Computed values

Ta2NbGeSi5 [C2, no. 5] by LAK => density of states within about 0.2 eV of the Fermi level 0.328 states/eV per atom
AgAlS2 [P6_3/mmc, no. 194] by GW (G0W0@LDA) => computed band gap 2.85 eV; vs experiment: AgAlS2 (I-42d): band gap 3.13 eV (single crystal, room-temperature gap)
InGa3P3As [R3m, no. 160], under biaxial strain of -1.5% in the (0001) plane by r²SCAN0 => computed band gap 2.12 eV
Nb5Pd [Cmmm] by PET-OMat-S (machine-learned potential) => formation energy -0.10 eV/atom
Be2CdSSe2 [Cmc2_1, no. 36] by DFT-PBEsol (remark: without LO-TO splitting) => highest zone-center phonon frequency 534 cm-1
RbScMgBr6 [P312, no. 149] by DFT-PBEsol => lowest optical phonon at the zone centre (negative if imaginary) 38.59 cm⁻¹, mean electronic relative permittivity 3.147, long-wavelength refractive index (mean over directions) 1.774, birefringence (extraordinary less ordinary index) -0.148
PtTiNb2S8 [P3m1, no. 156], under biaxial strain of -1.2% in the (0001) plane by DFT (LDA) => volume 17.5 Å³/atom
KGaTe2 [I4/mcm] by DFT-PBEsol => volume 30.9 Å³/atom
YIn2GaO6 [P-6m2] by DFT-PBEsol => computed band gap 1.42 eV
CaZrSb2 [R3m] by DFT-PBEsol => formation energy -0.79 eV/atom
ZrHf2B6 [P6/mmm] by PET-OMAD-S (machine-learned potential) => elastic constant C44 224.0 GPa, Poisson's ratio (Hill average) 0.151, longitudinal speed of sound in a polycrystal 7.256 km/s, transverse speed of sound in a polycrystal 4.651 km/s, elastic Debye temperature 709.2 K
Al5P3As2 [I-4m2] by DFT (LDA) (remark: doubtful) => mean electron effective mass 0.36 m_e